DFT results

compound & symmetry & case & functional & remark & result & measured \\
\hline
C & Fd-3m & (111) surface, 10.3 Å film, hydrogen-capped & GGA-PBEsol & - & ionization potential 3.57 eV & - \\
Hf2ZrSe6 & C2/m & neutral Zr-on-Hf antisite, 27-atom cell, from the pure elements & MACE-MPA-0+D3(BJ) (machine-learned potential) & - & defect formation energy 0.08 eV & - \\
rock-salt potassium hydride (001) & - & 22.4 Å film & optB88-vdW & - & ionization potential 3.81 eV & - \\
2H-SiC & P63mc & - & SCAN & - & calculated widest gap near the Fermi level 2.656 eV; calculated gap between filled and empty levels 2.656 eV & band gap = 3.2 eV (2H) \\
Hg$_3$AsSe$_4$I & P6$_3$mc & ultrathin sheet, 2 layers & PBE+D3(BJ) & - & cleavage energy 0.41 J/m² & - \\
PdAu (11$\bar{2}$0) & R$\bar{3}$m & 9.9 Å film & GGA-PBEsol & - & work function 5.14 eV & - \\
CuPt-ordered Ga2PAs & R3m & S substituting for P, 25% S & r²SCAN & - & calculated widest gap near the Fermi level 0.544 eV; calculated gap between filled and empty levels 0.000 eV & undoped Ga2PAs (alloy, F-43m): band gap = 2.0 eV (300 K) \\
1T-NbSe2 & P-3m1 & sheet, 4 layers & GGA-PBE & - & work function 4.97 eV & NbSe2 (P63/mmc): work function = 5.9 eV \\
vacancy-ordered double perovskite Cs2PdI6 & - & platinum incorporated on the palladium sublattice, 1 in every 4 substituted & MACE-MPA-0 (machine-learned potential) & - & substitution energy -0.39 eV & - \\
HfSnGe2O8 & I-4m2 & - & GGA-PBEsol & - & mean electron mass 0.30 electron masses & - \\
potassium hexafluoroplatinate & P$\bar{3}$m1 & Rb-for-K substitution, 1 in 12 & PET-OMAD-S (machine-learned potential) & - & substitution energy 0.00 eV & - \\
In2Ga & I4/mmm & (001) surface, 18.9 Å film & GGA-PBEsol & - & density of states within about 0.2 eV of the Fermi level 0.416 states/eV per atom & - \\
LiMnAs & P4/nmm & neutral C interstitial, 24-atom cell & GGA-PBEsol & - & density of states within about 0.4 eV of the Fermi level 0.319 states/eV per atom; net spin moment of the cell 0.000 μB; largest spin moment on one atom 3.303 μB & - \\
Pt$_3$S$_2$Se$_4$ & C2/m & ultrathin sheet, 2 layers & DFT-LDA & - & electron affinity 4.95 eV & - \\
ordered Mg$_{0.6}$Zn$_{0.4}$O (100) & C2/m & 13.1 Å film & GGA-PBE & - & electron affinity 3.91 eV & - \\
ordered Hg$_{0.125}$Zn$_{0.875}$S & Pm & - & GGA-PBE & - & lattice constant a 6.749 Å; lattice constant b 3.885 Å; lattice constant c 12.79 Å; density 4.527 g/cm³; mean distance to the nearest neighbour 2.369 Å; β of the conventional cell 90.04 ° & - \\
ordered In$_{0.25}$Ga$_{0.5}$Al$_{0.25}$P & Amm2 & neutral antisite P on the In sublattice, 32-atom cell & HSE & - & calculated widest gap near the Fermi level 1.039 eV; calculated gap between filled and empty levels 0.533 eV & - \\
Ga2O3 & - & (0001) film, about 9 Å thick, with In for the outermost Ga & HSE06@PBE & - & ionization potential 6.65 eV & - \\
GaAl3N4 & Pm & neutral Al-on-Ga antisite, 32-atom cell & GGA-PBE & - & mean outward shift of the defect site's first shell of neighbours -0.055 Å; largest shift of a host atom 0.061 Å & - \\
SbInSeTe$_2$ & R3m & - & DFT-LDA & - & calculated band gap 0.00 eV & - \\
YSc3InN5 & R3m & Si substituting for N (site 4 of 5), 1 in 15 & r²SCAN & - & calculated widest gap near the Fermi level 0.412 eV; calculated gap between filled and empty levels 0.000 eV & - \\
ordered WS$_{0.5}$Se$_{0.5}$Te & P3m1 & - & r²SCAN+rVV10 & - & calculated widest gap near the Fermi level 0.592 eV; calculated gap between filled and empty levels 0.592 eV & - \\
La4N2S3 & Pnnm & (100) surface, 6.8 Å film & r²SCAN+D3(BJ) & - & surface energy 0.96 J/m² & - \\
TiVTe$_4$ & P2/m & - & HSE & - & calculated band gap 0.00 eV & - \\
double perovskite Cs$_2$AgInF$_6$ & Fm$\bar{3}$m & - & r²SCAN & - & calculated widest gap near the Fermi level 2.628 eV; calculated gap between filled and empty levels 2.628 eV & - \\
ordered NbSe$_{1.75}$Te$_{0.25}$ & P3m1 & neutral Se-site vacancy (site 2 of 7), 36-atom cell, from the pure elements & GGA-PBE & doubtful: it includes the strain energy of another functional's geometry & defect formation energy 2.15 eV & - \\
diamond cubic elemental silicon (001) & - & 13.7 Å film, hydrogen-capped & WC & - & ionization potential 4.91 eV & - \\
willemite-II Si3N4 & I-43d & Al substituting for Si, 1 in 24 & GGA-PBE & doubtful: it includes the strain energy of another functional's geometry & substitution energy 0.85 eV & - \\
RuHf$_2$NbO$_8$ & Cmm2 & - & GGA-PBE & - & largest spin moment on one atom 0.791 μB & - \\
Nb4S3Se5 & P3m1 & Cl substituting for Se (site 5 of 5), 1 in 15 & PBE+D3(BJ) & - & lattice constant a 3.371 Å; lattice constant c 23.96 Å; mean distance from the doped site to its 3 nearest neighbours 2.536 Å; change in volume per atom 0.210 % & - \\
Cd2SeTe & P4/nmm & (100) surface, 8.3 Å film & r²SCAN & - & mean distance to the nearest neighbour 2.644 Å; distance between the film's outermost nuclei 8.235 Å; shortest distance between two atoms 2.580 Å & - \\
ordered Cs$_{0.5}$Rb$_{0.5}$ (110) & Pm$\bar{3}$m & 16.3 Å film & GGA-PBE & - & work function 2.13 eV & - \\